1. HCdOCl (space group P6₃mc): DFT (LDA) (remark: doubtful: it includes the strain energy of another functional's geometry) E_f -1.31 eV/atom; vs observed: formation enthalpy -119 kcal/mol (298 K)
2. Hf₂Zn (space group I4/mmm): DFT-r2SCAN mean atomic volume 19.5 Å³/atom
3. ZrWSSe₃ (space group P3̄m1), m/n superlattice, m = 2, n = 2: GFN1-xTB (tight binding) (remark: doubtful: it relaxed to a cell whose proportions differ from the given one's by over 8%) mean atomic volume 20.6 Å³/atom
4. alpha-manganese(II) sulfate: LAK max. atomic spin moment ms 4.604 μB; vs observed: ordered moment 4.8 μB (for Mn, 4.2 K, neutron powder diffraction)
5. GaSe, sheet, two layers, parallel, Se over Ga: DFT (LDA) interlayer binding energy Eb of the two sheets 0.145 J/m^2
6. In2SeS, sheet: PBE+D3(BJ) calculated band gap 1.77 eV
7. GaTe, sheet: PBE+D3 valence band maximum below the vacuum level 5.30 eV
8. InGaSbBi (space group R3m), 1 + 1 superlattice: PET-MAD-S 1.6 (machine-learned potential) E_f -0.11 eV/atom